DFT results

In experiments on BiScO3 (C2), the volume is 13.73 Å³/atom (diffraction). When BiScO3 in R3m is calculated with SevenNet-0 (machine-learned potential), the mean atomic volume is 15.1 A^3/atom.
As measured, PbO2 (P42/mnm) has a volume of 13.88 Å³/atom (diffraction). We ran r2SCAN+D3(BJ) on beta-PbO2 in P42/mnm and found that its mean atomic volume is 14.1 A^3/atom.
When Fe<sub>3</sub>NiB<sub>2</sub> in #42 (under biaxial strain of -2% in the (001) plane) is calculated with PET-OMat-S (machine-learned potential), the mean atomic volume is 8.8 A^3/atom.
We ran GGA-PBE on Ta2Nb3C5 in R-3m and found that its mean atomic volume is 11.2 A^3/atom.
When TiRu3O8 in P2/m is calculated with SevenNet-l3i5 (machine-learned potential), the mean atomic volume is 10.7 A^3/atom.
When HfMo<sub>5</sub>N<sub>6</sub> in #12 is calculated with GGA-PBEsol, the mean atomic volume is 10.1 A^3/atom.
When ScCuOTe in Pmm2 (+3% biaxial strain in the (001) plane) is calculated with GGA-PBE, the mean atomic volume is 19.2 A^3/atom.
When KNaMn<sub>4</sub>O<sub>9</sub> in #12 is calculated with PBE+U, the mean atomic volume is 12.5 A^3/atom.
When ordered Hf<sub>0.2</sub>Ti<sub>0.8</sub>Se<sub>2</sub> in #164 (under biaxial strain of -1.5% in the (0001) plane) is calculated with PBE+D3(BJ), the mean atomic volume is 20.7 A^3/atom.
We ran GGA-PBE on BeSnSi<sub>2</sub>P<sub>4</sub> in #82 (under 4 GPa) and found that its mean atomic volume is 18.6 A^3/atom.
When Gd<sub>2</sub>Ni<sub>12</sub>As<sub>7</sub> in #174 is calculated with PBE+U, the mean atomic volume is 13.9 A^3/atom.
In the lab, unstrained Ge (Fd-3m) shows a volume of 22.63 Å³/atom (298 K, diffraction). We ran GGA-PBE on 4H-Ge (under biaxial strain of +4.5% in the (0001) plane) and found that its mean atomic volume is 25.8 A^3/atom.